DFT results

## CoPt5Fe2 (I4/mmm)
BLYP results
remark: doubtful: it includes the strain energy of another functional's geometry
ΔH_f: -0.14 eV atom⁻¹

## TaWMo2S8 (#156), (0001) biaxial strain, ε = +1.5%
rVV10 results
electronic density of states near the Fermi level (within about 0.4 eV): 0.194 states/eV per atom
E_strain: 6.516 meV/atom
mean biaxial stress (tension positive): 3.649 GPa

## GaAlO3 (#161)
PET-OMAD-S (machine-learned potential) results
VRH shear modulus G: 120.9 GPa
Young's modulus (Voigt–Reuss–Hill average): 307.3 GPa
elastic tensor component C11: 414.6 GPa
elastic tensor component C12: 161.9 GPa
elastic tensor component C13: 120.9 GPa
elastic tensor component C33: 384.9 GPa

## HfZrTi2S8 (#156), -1% axial strain in the [11-20] direction
MACE-MPA-0+D3(BJ) (machine-learned potential) results
mean atomic volume: 20.3 Å³/atom

## Cs2Na2Mg4SbAs3 (I4mm), -3.6% biaxial strain in the (001) plane
DFT-PBEsol results
mean atomic volume: 28.5 Å³/atom

## MgZn2S3 (#160)
MS0 results
mean atomic volume: 20.7 Å³/atom

## PtSn2S3Se3 (#156)
r2SCAN+rVV10 results
hole conductivity effective mass (directional harmonic mean): 1.217 m_e

## Nb2S5 (#11)
DFT-r2SCAN results
remark: doubtful
hole conductivity effective mass (directional harmonic mean): 0.554 m_e

## Zn2TiGeO6 (R3)
HISS results
polycrystalline longitudinal elastic wave velocity v_l: 8.081 km/s
polycrystalline shear wave velocity: 4.376 km/s
Debye temperature derived from elastic moduli: 683.0 K

## PtCu3 (#139)
vdW-DF2 results
calculated E_g: 0.00 eV
experiment: PtCu3 (disordered fcc (A1), Fm-3m): band gap 0 eV (metallic, no gap)

## Cu2ZnSiS2Se2 (#42)
BLYP results
calculated E_g: 0.44 eV

## Ga2AlN3 (P3m1)
PBEsol on HSE06 bands with spin–orbit coupling results
hole drift mobility μ_p (⊥ c, T = 300 K): 89.60 cm2/V·s
out-of-plane (c-axis) hole mobility at 300 K: 16.32 cm2/V·s
longitudinal hole mobility μ_h (along the stress, T = 300 K): 16.32 cm2/V·s
mean transverse hole mobility μ_h (⊥ loading axis, T = 300 K): 89.60 cm2/V·s

## ordered Cd0.4Zn0.6O (#8), -1.2% axial strain in the [100] direction
DFT-PBEsol results
remark: doubtful: the gap is so narrow that the bands may be crossed or inverted
calculated lowest direct band-gap energy E_dir: 0.026 eV
experiment: Cd0.4Zn0.6O (alloy, wurtzite, P63mc): optical gap 2.95 eV (direct, electrodeposited polycrystalline film, optical transmission)

## MgLa2 (#63)
DFT-r2SCAN results
lattice parameter along the a axis: 3.971 Å
cell length b: 17.91 Å
lattice parameter c: 5.727 Å
ρ_calc: 4.926 g/cm3
average nearest-neighbor distance: 3.429 Å
distance from lanthanum to the closest atom in its first coordination shell: 3.417 Å

## B6Sb5P (#157), under +4.5% shear between [11-20] and [0001]
DFT-PBEsol results
E_strain: 8.282 meV/atom
τ_shear: 3.556 GPa

## B5AlP4As2 (P3m1)
GFN1-xTB (tight binding) results
K_0: 128 GPa

## ordered Ta0.5Nb0.5Co5 (#12)
PBEsol+DMFT results
maximum long-time d-shell magnetic moment in the paramagnetic phase: 0.565 μ_B
max. instantaneous d moment: 1.734 μ_B
quasiparticle mass enhancement factor m*/m_b: 1.839

## ScKTe2 (#113)
rSCAN results
remark: doubtful: it includes the strain energy of another functional's geometry
ΔH_f: -1.21 eV atom⁻¹

## Ba2HgAuAs2 (#187)
r2SCAN+SOC results
ΔH_f: -0.93 eV atom⁻¹

## V5Ge (Cmmm)
DFT-r2SCAN results
mean atomic volume: 13.3 Å³/atom

## Ca2Pd3 (#71)
PET-OMat-S (machine-learned potential) results
K_0: 70 GPa

## Sc2Ru3Ir (R-3m)
DFT-PBEsol results
calculated E_g: 0.00 eV

## NbCoSi (#216)
BEEF-vdW results
elastic tensor component C44: 105.9 GPa
ν_H: 0.267
polycrystalline longitudinal elastic wave velocity v_l: 7.010 km/s
polycrystalline shear wave velocity: 3.952 km/s
Debye temperature derived from elastic moduli: 532.2 K

## NaAl2BiO6 (#146)
r2SCAN+D3(BJ)-ATM results
remark: without LO-TO splitting
highest phonon wavenumber at q = 0 (without LO–TO splitting): 747 cm^-1

## A15 Nb3Rh, (001) biaxial strain, ε = +0.75%
DFT-r2SCAN results
min. optical phonon freq. at Γ (imag. as negative): 106.0 cm^-1

## SrTiO3 (P21/m), -1.5% uniaxial strain along [001]
DFT-HSE06 results
calculated E_g: 5.82 eV
experiment: unstrained SrTiO3 (Pm-3m): band gap 3.2 eV (298 K)

## α-arsenic tritelluride (#12)
DFT (LDA) results
mean atomic volume: 26.7 Å³/atom
experiment: volume 28.47 Å³/atom (diffraction)

## AgCd2GaS4 (I-42m)
HISS results
calculated E_g: 2.60 eV
experiment: AgCd2GaS4 (orthorhombic, Pmn21): optical gap 2.15 eV (300 K)

## CdRhNiHg (#216), cell parameters taken from CdRhNiIn
DFT-r2SCAN results
net spin moment: 0.00 μB/atom

## ordered Si0.25Ge0.75S2 (#1)
r2SCAN+D3(BJ) results
calculated E_g: 2.74 eV

## YInAl2N4 (#82)
DFT-PBEsol results
VRH shear modulus G: 57.38 GPa
Young's modulus (Voigt–Reuss–Hill average): 153.4 GPa
elastic tensor component C11: 224.1 GPa
elastic tensor component C12: 128.4 GPa
elastic tensor component C13: 139.3 GPa

## Al5P2As2Sb (R3m), at 3 GPa
r2SCAN+SOC results
mean atomic volume: 22.3 Å³/atom